Calculated properties

## HgCd4Se5 (P6_3mc)
DFT-r2SCAN results
electron effective mass: 0.06 electron masses

## FePS3 (iron thiophosphate) (C2/m), -1.2% equibiaxial strain in (001)
rev-vdW-DF2 results
remark: not the ground state
lattice constant a: 5.782 Å
lattice constant b: 10.18 Å
lattice constant c: 6.559 Å
density: 3.291 g/cm³
mean distance to the nearest neighbour: 2.111 Å
shortest distance from S to its first shell of neighbours: 2.026 Å
expt.: FePS3 (monoclinic C2/m layered): a = 5.947, b = 10.3, c = 6.722 Å (diffraction, on the paper's own axes); unstrained FePS3 (C2/m): density = 3.1 g/cm³ (X-ray density, X-ray diffraction)

## HfYC4 (Pmmm), -1% equibiaxial strain in (001)
DFT-PBEsol results
calculated band gap: 0.00 eV

## Sn4GeSi7 (Cm)
WC results
density of states within about 0.4 eV of the Fermi level: 0.151 states/eV per atom

## SnGeTe2 (R-3m)
PET-MAD-S 1.6 (machine-learned potential) results
formation energy: -0.14 eV per atom

## PbSiBr6 (C2)
PBE+D3(BJ) results
remark: doubtful
electron effective mass: 1.51 electron masses

## Mg3CoSi2O8 (Pmc21)
DFT-PBEsol results
volume: 10.3 Å³ per atom

## SnHfO4 (Pmma), -4.5% (100) biaxial strain, out-of-plane dimension fixed
DFT-PBEsol results
hole mass (harmonic mean over directions): 3.521 m_e
energy relative to the unstrained cell: 75.50 meV/atom
mean in-plane stress, positive in tension: -14.35 GPa